- Au2InAlTe4 in No. 121: Hartree-Fock volume 34.4 Å³/atom
- InGaZnO4 in No. 160, Cd on the In site, 1 in 4: optPBE-vdW net spin moment of the cell 0.991 μB, largest spin moment on one atom 0.124 μB
- Sc4RhPd2Ag in No. 166: HSE06 (remark: doubtful: it includes the strain energy of another functional's geometry) formation energy -0.90 eV/atom
- V2AuS4 in No. 44, (1 0 0) face, 4.7 Å film: r2SCAN+rVV10 density of states within about 0.2 eV of the Fermi level 0.578 states/eV per atom
- AgCNS in No. 58, Se on the S site, 1 in 16: HSE06 theoretical widest gap near the Fermi level 3.381 eV, theoretical gap between filled and empty levels 3.381 eV; vs lab value: AgCNS (C2/c): band gap 3.4 eV (powder, nanostructure, diffuse reflectance)
- MgIr2Zn6, film with its surfaces parallel to the (11-20) planes, about 7 Å thick ({10-10} on the underlying hexagonal axes), with In for the outermost Zn: HSE06 work function 4.18 eV
- MgZn6O7 in No. 160, neutral Zn monovacancy (site 1 of 6), 42-atom cell, from the pure elements: PBEsol formation energy 5.49 eV
- BaZn2Si2 in No. 139, neutral Ba monovacancy, 25-atom cell, from the pure elements: HSE06 (remark: doubtful: it includes the strain energy of another functional's geometry) formation energy 3.22 eV
- Ti2V2Si3 in No. 12: MACE-MPA-0 (machine-learned potential) formation energy -0.48 eV/atom
- Sr2Au2Bi in Cmmm: r2SCAN theoretical band gap 0.00 eV
- CdSn5Se6 in No. 12, neutral Se-on-Sn antisite defect (site 3 of 3), 36-atom cell, from the pure elements: LDA (remark: doubtful: it includes the strain energy of another functional's geometry) formation energy 1.04 eV
- NbV5IrAu in Pmm2: SOGGA volume 14.1 Å³/atom